DFT results

## CsAuCl3 in Pm-3m, r2SCAN structure
LAK + Boltzmann transport with a constant relaxation time results
remark: the same calculation in r2SCAN missed its lab check on Hall coefficients for a constant mean free path; without dispersion, so weakly bound layers or chains may lie too far apart
295 K ordinary Hall coeff. (low field, − for electrons, + for holes): 5.95 ×10⁻¹⁰ m³/C

## B–SH bond cleavage in gas-phase B(SH)
B2GP-PLYP-D3(BJ)//ωB97X-D3(BJ) results
remark: not checked against measurements
energy required to break the bond at T = 0 K: 3.99 eV

## shorted AlN thin-film capacitor (wurtzite structure, (0001) orientation) with MoN(0001) electrodes terminated by nitrogen, 8 cation planes thick, NiAs-type MoN strained to fit the film, abrupt single-domain model, at the interface that the polarization points away from
r2SCAN+rVV10 results
remark: not checked against measurements; an electrode reconstructed
distance between the film's outermost cation plane and the first electrode plane: 2.02 angstrom
buckling of the first electrode layer: 0.15 angstrom
areal charge density σ of the nearer electrode half from Bader analysis: -2.49 e/nm²
mean Bader charge on the outermost nitrogen atoms of the film: -1.60 e
Δz_max of the film's N beyond its outermost cations: 0.62 angstrom

## Ti2AlN in P63/mmc
DFT-r2SCAN results
lattice parameter a: 2.980 angstrom
cell parameter along the c axis: 13.623 angstrom
lab value: a = 2.999, c = 13.65 Å

## F adatom on clean Ti(0001), coverage 0.84 per nm²
r2SCAN+rVV10 results
remark: this method missed its lab check; the slab's magnetism is unchecked; the slab's magnetism is probably much exaggerated
electronic adsorption energy ΔE_ads, exothermic negative: -6.58 eV
E_ads (vs. ½ F2): -5.72 eV

## sphalerite-structure GaN:Er (41.7 at.% of cations), stress-free, one quasi-random Ga28Er20N48 cell
DFT (LDA) results
remark: not checked against measurements
lattice parameter a: 4.733 angstrom

## loss of one I atom from adsorbed AlHI to the surface, forming AlH* and I*, on Al-terminated Al3Ta(110)
r2SCAN+rVV10//rev-vdW-DF2 results
remark: the same calculation in rev-vdW-DF2 missed its lab check
energy barrier for the surface reaction from the adsorbed initial state: 0.53 eV

## orthorhombic antipolar HfO2 (space group No. 61, Pbca) containing cerium on 6.25% of its cation sites, clamped to the polar phase's (001) plane at -2% biaxial strain, in its own lowest orientation, one quasi-random Hf30Ce2O64 cell
DFT-PBEsol results
remark: not checked against measurements
calculated band-gap energy (counting any defect levels): 2.26 eV

## orthorhombic Pca2₁ HfO2, clamped to the polar phase's (001) plane at +2% biaxial strain, in its own lowest orientation
r2SCAN+rVV10 results
remark: not checked against measurements
energy relative to the polar o-phase (Pca2_1) film: -13.2 meV per formula unit

## CaCu5-type YCu5
DFT-PBEsol results
remark: not checked against measurements
(ρ₀λ)_a, constant mean free path: 13.3 ×10⁻¹⁶ Ω m²
product of bulk resistivity and electron mean free path for current along c, with constant mean free path: 6.12 ×10⁻¹⁶ Ω m²
ρλ averaged over directions at constant λ: 9.56 ×10⁻¹⁶ Ω m²

## In2O3 in the amorphous phase, In atom (bonded to 6 O; 3.70 Å from the defect) at an O vacancy holding one H (charge +1; as H on metal; the missing O was bonded to 4 In; nearest metals In at 1.8 Å, In at 2.6 Å, In at 2.6 Å, In at 3.6 Å and In at 3.6 Å)
HSE06 on r2SCAN geometries results
remark: such values missed their lab check, which had only other elements; a learned potential made the glass; includes a lasting rearrangement of the glass
¹¹⁵In C_Q: 251 MHz

## gas-phase dissociative electron attachment e⁻ + InMe(OiPr) → InMe + OiPr⁻
PBE0-D3(BJ)//ωB97X-D3(BJ) results
remark: not checked against measurements
thermochemical onset at 0 K: 0.24 eV

## OH-covered SiO2 (101) surface (α-cristobalite model) with 4.9 (Si-O)3Si-OH groups per nm², etch step (*O)2Si(OH)2 + H2O(g) + H2O(g) → (*O)Si(OH)3 + *OH + H2O(g) (H2O breaking the Si-O back bond, with a second H2O as the proton's relay; once the site has reacted with 1 H2O), 1.63 nm² cell
transition-state theory on ωB97M-V//r2SCAN+rVV10 results
remark: r2SCAN+rVV10 missed its lab check on barriers; a higher saddle may lie on the way
lg(k/s⁻¹) at 25 °C, reactant already adsorbed: -9.1
lg(k/s⁻¹) at 250 °C, reactant already adsorbed: -0.2
lg(k/s⁻¹) at 600 °C, reactant already adsorbed: 4.5

## amorphous Al2O3 on an amorphous SiO2 substrate, Si atom (bonded to 4 O at 1.60 to 1.63 Å; 6.1 Å into the amorphous SiO2 from the interface) in a stack
r2SCAN ΔSCF on HSE06 geometries results
remark: atoms' shifts narrowly missed their lab check; one small model of the interface; the frozen core made Si's shifts 12% too large in test molecules
Si 2p core-level shift with respect to the mean binding energy in the a-SiO2 interior: -0.09 eV

## cyclo[C(CH2CH3)(SiI2)CHCHCHCH]* to cyclo[C(CH2CH3)(SiI)CHCHCHCH]* + I* over Ru/Si-terminated CsCl-type RuSi(110)
r2SCAN+rVV10//rev-vdW-DF2 results
remark: not checked against measurements
reaction energy at infinite separation of the adsorbed species: -0.35 eV

## one added water molecule (whole or as two hydroxyls) in amorphous In-Ga-Zn oxide (In:Ga:Zn = 1:3:6), mean over sites beside voids
DD-PBE0 results
remark: a learned potential made the glass; not checked against measurements, and a related check on crystals missed
ΔE(molecule → 2 OH): -0.46 eV

## amorphous oxide of In and Ga in the atomic ratio 2:1, In atom (bonded to 5 O; 2.16 Å from the defect) at an O vacancy (charge +2; the missing O was bonded to 3 In and 1 Ga; nearest metals Ga at 2.1 Å, In at 2.2 Å, In at 2.6 Å, In at 2.6 Å and Ga at 3.3 Å)
HSE06 on r2SCAN geometries results
remark: such values missed their lab check, which had only other elements; a learned potential made the glass
¹¹⁵In C_Q: 218 MHz

## amorphous oxide with a metal composition of In:Ga:Zn = 4:1:1, In atom (neighbours O at 2.14, 2.14, 2.16, 2.22 and 2.25 Å; nearest metal In at 3.16 Å; 7.15 Å from the defect) at an O vacancy holding one H (charge 0; as H on metal; the missing O was bonded to 3 In and 1 Zn; nearest metals Zn at 1.6 Å, In at 2.1 Å, In at 2.2 Å, In at 3.6 Å and In at 3.6 Å)
LAK on r2SCAN geometries results
remark: a learned potential made the glass; this form is never the stable one in HSE06
s-channel spin population in the atom's projector augmented-wave sphere: 0.001 electrons
on-site p spin magnetisation within the PAW radius: 0.001 electrons
l = 2 spin population in the atom's PAW augmentation sphere: 0.000 electrons

## monoclinic (P21/c) Hf0.5Zr0.5O2 with Ce on 9.38% of the cation sites, stress-free, one quasi-random Zr15Hf14Ce3O64 cell
DFT-r2SCAN results
remark: not checked against measurements
orientationally averaged ε∞: 4.88

## HfZrO4 in Pc, Ti atom occupying a Hf lattice site, polar orthorhombic phase, Hf and Zr in alternate (001) planes, charge -2, spin 1, about C1 symmetry, nucleus: Zr with 7 O at 2.05 to 2.34 Å, 3.38 Å from the atom with the most spin
r2SCAN on HSE06 geometries results
remark: hardly checked against measurements for such a metal; the isotropic part is numerically unsure by about 3 MHz; the isotropic part lacks core polarization; in a test radical the isotropic part was over 25% off the all-electron value
isotropic hyperfine parameter a for zirconium-91: 3.20 MHz

## one W atom on free-standing monolayer GaSe with one Se vacancy in the upper face
r2SCAN+rVV10 results
remark: not checked against measurements; assumes that the spin changes freely; leaving the opening costs more
through-plane migration barrier across the sheet from the deepest site: 5.19 eV

## amorphous In-Ga-Zn oxide (In:Ga:Zn = 1:3:2), O atom (of a hydroxyl; neighbours Zn at 2.04 Å (which has 4 O), In at 2.19 Å (6 O), In at 2.33 Å (5 O); H at 0.986 Å; 0.99 Å from the defect) at interstitial H (charge -1; as a hydroxyl; nearest metals Zn at 2.5 Å, In at 2.7 Å, Ga at 2.8 Å, In at 2.8 Å and In at 3.0 Å)
DFT-r2SCAN results
remark: not checked against measurements; a learned potential made the glass; metals trap two of the electrons, and in HSE06 such forms are almost never as stable as charge +1; includes a lasting rearrangement of the glass; without the cell's charged background, about 0.2 eV higher per unit of positive charge; with the core hole its sign may differ
O 1s XPS binding energy shift (initial-state approximation) referenced to the mean of all O sites in the defect-free film: 0.73 eV
O 1s BE shift (initial state only, same atom, defective minus pristine): 0.84 eV

## bare Si0.5Ge0.5(100), with buckled dimers (p(2×2)), surface Si atom (bonded to 3 Ge; 0.9 Å below the surface's top heavy atom)
r2SCAN on r2SCAN+rVV10 geometries results
remark: one random arrangement of the alloy; less sure, as electrons probably drifted into a level that the hole pulls down
Bader charge of Si with the core hole (hole charge included): -0.48 e

## amorphous Al2O3 surface with an OH density of 7.2 nm⁻², reaction O-H* + Si3H8 → O-SiH2(SiH3)* + SiH4, 1.11 nm² cell
rev-vdW-DF2//r2SCAN+rVV10 results
remark: r2SCAN+rVV10 missed its lab check on barriers; a higher saddle may lie on the way; one patch of a glass that a learned potential made; other bonds change too; the slab has a lower form
transition-state energy referenced to the reactants at infinite separation: 0.35 eV

## sphalerite-structure Al0.67Sc0.33N:B (2.08 at.% of cations), stress-free, one quasi-random Al31Sc16BN48 cell
DFT-r2SCAN results
remark: the same calculation in HSE06 missed its lab check
calculated band-gap energy (counting any defect levels): 3.11 eV

## gaseous PhMe
PBE0-D3(BJ) results
shortest C-H distance: 1.080 angstrom
longest C-H bond length: 1.09 angstrom
shortest C-C bond length: 1.390 angstrom
r_max(C–C): 1.50 angstrom

## single Pt atom on freestanding pristine monolayer HfS2 in the 1T phase
r2SCAN+rVV10 results
remark: this method missed its lab check; may not be converged
energy of the transition state for crossing the sheet, with the free atom as zero: -2.26 eV
ETS for penetration vs. bulk Pt: 3.85 eV

## 4H-SiC, interstitial H atom, 4H polytype, charge 0, spin 1/2, about C3v symmetry
r2SCAN on HSE06 geometries results
remark: this charge is never the stable one
combined contribution of all carbon atoms to the net spin magnetisation: 0.36 electrons
combined contribution of all hydrogen atoms to the net spin magnetisation: 0.47 electrons
combined contribution of all silicon atoms to the net spin magnetisation: 0.17 electrons

## amorphous oxide with a metal composition of In:Ga:Zn = 2:1:2, O atom (bonded to 3 In and 1 Zn; 3.23 Å from the defect) at an O vacancy (charge +2; the missing O was bonded to 3 In; nearest metals In at 2.2 Å, In at 2.9 Å, In at 3.0 Å, Zn at 3.1 Å and Ga at 3.6 Å)
DFT-r2SCAN results
remark: such values missed their lab check; a learned potential made the glass
C_Q (e²qQ/h) of ¹⁷O: -2.03 MHz
asymmetry parameter η of the electric field gradient tensor: 0.26

## gas-phase ion-pair formation e⁻ + SnMe3Br → SnMe3⁺ + Br⁻ + e⁻
CCSD(T)//ωB97X-D3(BJ) results
remark: not checked against measurements
thermochemical onset at 0 K: 6.81 eV

## 3-layer WS2 nanosheet with AbA BaB AbA interlayer registry, sites lettered from the bottom, anions in capitals
DFT (LDA) results
remark: not checked against measurements
Δz between the facing atomic planes of layers 1 and 2 (bottom layer = 1): 2.950 angstrom
Δz between the facing atomic planes of layers 2 and 3 (bottom layer = 1): 2.950 angstrom

## gas-phase dissociative ionization e⁻ + SiMe2I2 → SiMeI2⁺ + CH3 + 2 e⁻
PBE0-D3(BJ)//ωB97X-D3(BJ) results
remark: not checked against measurements
thermochemical onset at 0 K: 10.64 eV